DFT results

## C28H30O2S2 (P-1, No. 2)
rVV10 results
volume: 9.2 Å³/atom
observed: volume = 9.95 Å³/atom (293 K, diffraction)

## Al2Ni3PdTa2 (P3m1, No. 156)
PET-OMat-S (machine-learned potential) results
volume: 14.3 Å³/atom

## Mo6Ta (I4/mmm, No. 139)
HISS results
volume: 15.7 Å³/atom

## (benzene)tricarbonylchromium (C9H6CrO3) (P21/m, No. 11), pressure: 1 GPa
LDA results
volume: 9.4 Å³/atom
observed: C9H6CrO3 (P21/m) at ambient pressure: volume = 11.10 Å³/atom (100 K, diffraction)

## Ga2Te5 (I4/m)
PET-OMat-S+D3(BJ) (machine-learned potential) results
volume: 30.3 Å³/atom

## CsAs4N3O6 (P6/mmm, No. 191)
r²SCAN+D3(BJ) results
volume: 17.1 Å³/atom

## iron sesquisulfide (Fe2S3) (R-3c, No. 167)
PBEsol results
volume: 13.2 Å³/atom

## Ag3Zn2F7 (I4/mmm), at 4 GPa
PET-MAD-S 1.6 (machine-learned potential) results
volume: 12.6 Å³/atom

## Ti2Ta (Fd-3m, No. 227)
MS-B86bl results
volume: 17.4 Å³/atom

## Ga2AlB2As5 (R3m), R3m order with 40% unlike pairs
r2SCAN results
volume: 19.1 Å³/atom

## BaSrCa4P2Bi2 (P4mm, No. 99), P4mm atomic arrangement with 100% mixed pairs
SevenNet-0 (machine-learned potential) results
volume: 38.0 Å³/atom

## RhCu5Ir3 (Imm2)
MACE-MPA-0 (machine-learned potential) results
volume: 13.1 Å³/atom